Calculated properties

Within PBEsol, B2 TbMg is found to have a spin polarisation near the Fermi level of -73.75 % and a largest spin moment on one atom of 5.972 μB. In experiments on TbMg (Pm-3m), the ordered moment is 7.34 μB (for Tb, 4.2 K, neutron diffraction).
C14 Co2Ta (No. 194) was studied in PBEsol (remark: doubtful: the cells may be in different spin or electronic states, so their differences needn't come from the stated change), where its spin polarisation near the Fermi level equals -11.36 %.
Within r²SCAN, a vanadium-on-Au substitution in delta-SnAu (No. 194) (1 in 16) is found to have a spin polarisation near the Fermi level of 4.37 % and a largest spin moment on one atom of 2.620 μB.
Within r²SCAN, an Al5Co(10-10) slab (No. 164) (4.9 Å film) (remark: doubtful) is found to have a spin polarisation near the Fermi level of -6.22 %.
Within PBEsol, a neutral Co vacancy in YbCo2 (Fd-3m) (24-atom cell) is found to have a spin polarisation near the Fermi level of -54.88 % and a largest spin moment on one atom of 1.350 μB.
Within r²SCAN, a Pt5Fe(110) slab (No. 123) (7.7 Å film) is found to have a spin polarisation near the Fermi level of -15.53 % and a largest spin moment on one atom of 3.554 μB.
Within r²SCAN, an Au8V(110) slab (No. 139) (6.2 Å film) (remark: not the ground state; doubtful) is found to have a spin polarisation near the Fermi level of -2.93 %.
Within r²SCAN, Ga substituting for Fe in Heusler FeCo2Ge (Fm-3m) (1 in 8) (remark: doubtful) is found to have a spin polarisation near the Fermi level of 51.89 %.
A Zr-on-Hf substitution in Al2CoHf (No. 123) (1 in 8) was studied in optB86b-vdW (remark: doubtful), where its spin polarisation near the Fermi level equals -2.85 % and its net spin moment of the cell equals 3.108 μB.
Within PBEsol, a Ni2PtFe3(110) slab (No. 123) (5.5 Å film) (remark: doubtful) is found to have a spin polarisation near the Fermi level of -53.80 %.
Within HSE06, Cr substituting for Sn in α-Sn (Fd-3m) (1 in 32) (remark: doubtful) is found to have a spin polarisation near the Fermi level of 27.80 % and a net spin moment of the cell of 3.046 μB.
Within r²SCAN, Pd substituting for V in L10 VIr (P4/mmm) (1 in 16) is found to have a spin polarisation near the Fermi level of 0.45 %, a net spin moment of the cell of 3.381 μB and a largest spin moment on one atom of 1.082 μB.
an Au3TiMg2(101) slab (No. 123) (9.1 Å film) was studied in r2SCAN+D3(BJ)-ATM (remark: doubtful), where its spin polarisation near the Fermi level equals 27.19 %.
AlPtCoNb (No. 22) was studied in r²SCAN, where its spin polarisation near the Fermi level equals -9.75 %, its shear modulus (Hill average) equals 64.50 GPa, its Young's modulus (Hill average) equals 174.1 GPa, its largest spin moment on one atom equals 1.449 μB, its Poisson's ratio (Hill average) equals 0.350 and its longitudinal speed of sound in a polycrystal equals 5.126 km/s.
CoIr2Ru (No. 139) was studied in PBEsol (remark: doubtful: the cells may be in different spin or electronic states, so their differences needn't come from the stated change), where its spin polarisation near the Fermi level equals 0.62 % and its largest spin moment on one atom equals 0.348 μB.
Within r²SCAN, a neutral Sc interstitial in ScFe2SnO6 (R3) (40-atom cell) is found to have a spin polarisation near the Fermi level of 7.27 % and a largest spin moment on one atom of 3.586 μB.
Within r²SCAN, an Al5V(10-10) slab (No. 182) (4.2 Å film) (remark: doubtful) is found to have a spin polarisation near the Fermi level of 6.99 %.
The (11-20) surface of V2O3 (R-3) (9.5 Å film) was studied in PBEsol (remark: doubtful), where its spin polarisation near the Fermi level equals 37.94 %.
Within PBEsol, a rock-salt americium phosphide(001) slab (8.4 Å film) is found to have a spin polarisation near the Fermi level of 99.28 % and a largest spin moment on one atom of 5.839 μB.
Within r²SCAN, a Cd2EuSb2(0001) slab (No. 164) (14.9 Å film) is found to have a spin polarisation near the Fermi level of 95.76 % and a largest spin moment on one atom of 6.963 μB.
A Br-on-Cl substitution (6-fold site) in FeLi6Cl8 Suzuki phase (12.5% Br) was studied in TPSS, where its spin polarisation near the Fermi level equals -100 %, its net spin moment of the cell equals 4 μB and its largest spin moment on one atom equals 3.533 μB.
Within HSE06, a (11-20) surface slab of NiPtO2 (about 7 Å thick (on the ordered crystal's own axes)) (remark: not the ground state; doubtful) is found to have a spin polarisation near the Fermi level of 86.37 %.
Within r²SCAN, PtPd7Ru (No. 44) is found to have a spin polarisation near the Fermi level of -14.98 %.
a Ni4MnGe(100) slab (No. 12) (3.7 Å film) was studied in HSEsol, where its spin polarisation near the Fermi level equals -19.99 % and its largest spin moment on one atom equals 3.935 μB.
Zn substituting for Ga in Ti6Ga2C (Fm-3m) (1 in 8) was studied in PBEsol (remark: doubtful: the average over energy may be far from the value at the Fermi level itself, and can even change the other way), where its spin polarisation near the Fermi level equals -1.16 %.
a Ga3V(100) slab (No. 139) (3.7 Å film) was studied in HSE06 (remark: doubtful), where its spin polarisation near the Fermi level equals -16.51 %.
Within PBEsol, a W-on-Cr substitution in NiMn2Cr (No. 123) (1 in 8) (remark: doubtful: the average over energy may be far from the value at the Fermi level itself, and can even change the other way) is found to have a spin polarisation near the Fermi level of -26.42 %.
The (100) surface of MnNi5 (Cmmm) (7.0 Å film) was studied in vdW-DF2 (remark: doubtful), where its spin polarisation near the Fermi level equals -43.06 %.
A Ni-on-vanadium substitution in VLiRb2F6 (No. 225) (1 in 4) was studied in r²SCAN, where its spin polarisation near the Fermi level equals 99.64 %.
a GaMnGe(100) slab (No. 139) (7.8 Å film) was studied in LDA (remark: doubtful), where its spin polarisation near the Fermi level equals -32.04 %.
Within PBEsol, a Co6Ti5Sc(001) slab (No. 71) (18.9 Å film) (remark: doubtful) is found to have a spin polarisation near the Fermi level of 7.42 %.
Within optB88-vdW, neutral Hf on the Pd site (site 2 of 5) in Pd14MnHf (No. 123) (32-atom cell) is found to have a spin polarisation near the Fermi level of -0.87 %, a net spin moment of the cell of 8.461 μB and a largest spin moment on one atom of 3.924 μB.